MgZn5S2Se4 (space group Cm), uniaxially strained by -0.5% along [001]; r2SCAN meta-GGA; lattice constant a: 20.63 Å; lattice constant b: 3.977 Å; lattice constant c: 6.483 Å; density: 4.566 g/cm³; mean distance to the nearest neighbour: 2.399 Å; shortest distance from Se to its first shell of neighbours: 2.437 Å
AgZn2InO4 (space group I-42m), uniaxially strained by -1% along [110]; r2SCAN meta-GGA; lattice constant a: 4.732 Å; lattice constant c: 9.809 Å; density: 6.313 g/cm³; mean distance to the nearest neighbour: 2.031 Å; shortest distance from In to its first shell of neighbours: 2.066 Å; longest distance from In to its first shell of neighbours: 2.068 Å
MnCo2Sn (space group Fm-3m); r2SCAN meta-GGA; lattice constant a: 5.952 Å; density: 9.185 g/cm³; mean distance to the nearest neighbour: 2.577 Å; shortest distance from Co to its first shell of neighbours: 2.577 Å; longest distance from Co to its first shell of neighbours: 2.577 Å [experiment: a = 5.984 Å]
CdI2-type HfS2; r2SCAN+D3(BJ); lattice constant a: 3.629 Å; lattice constant c: 5.878 Å; density: 6.008 g/cm³; mean distance to the nearest neighbour: 2.540 Å; mean distance from Hf to its 6 nearest neighbours: 2.540 Å [experiment: a = 3.64 Å (hexagonal), density 6.03 g/cm³ (hexagonal, theoretical density)]
SrMoO4 (space group Cmcm); GGA-PBEsol; lattice constant a: 7.599 Å; lattice constant b: 6.736 Å; lattice constant c: 7.645 Å; density: 4.202 g/cm³; mean distance to the nearest neighbour: 1.888 Å [experiment: SrMoO4 (I41/a): density 4.662 g/cm³ (298 K)]
GeS2 (space group I-42d), external pressure of 6 GPa; r2SCAN meta-GGA; lattice constant a: 5.052 Å; lattice constant c: 9.478 Å; density: 3.755 g/cm³; mean distance to the nearest neighbour: 2.202 Å; shortest distance from Ge to its first shell of neighbours: 2.202 Å; longest distance from Ge to its first shell of neighbours: 2.202 Å [experiment: GeS2 (II, I-42d) at ambient pressure: a = 5.48, c = 9.14 Å; GeS2 (orthorhombic, Fdd2) at ambient pressure: density 3.01 g/cm³]
ordered Ti0.5Zr0.5S2 (space group Cm); rVV10; lattice constant a: 6.209 Å; lattice constant b: 3.586 Å; lattice constant c: 11.70 Å; density: 3.409 g/cm³; mean distance to the nearest neighbour: 2.500 Å; mean distance from Zr to its 6 nearest neighbours: 2.564 Å
ZnCdSSe (space group Cm), under biaxial strain of -0.5% in the (001) plane; r2SCAN meta-GGA; lattice constant a: 15.05 Å; lattice constant b: 4.028 Å; lattice constant c: 7.106 Å; density: 5.021 g/cm³; mean distance to the nearest neighbour: 2.420 Å; shortest distance from S to its first shell of neighbours: 2.319 Å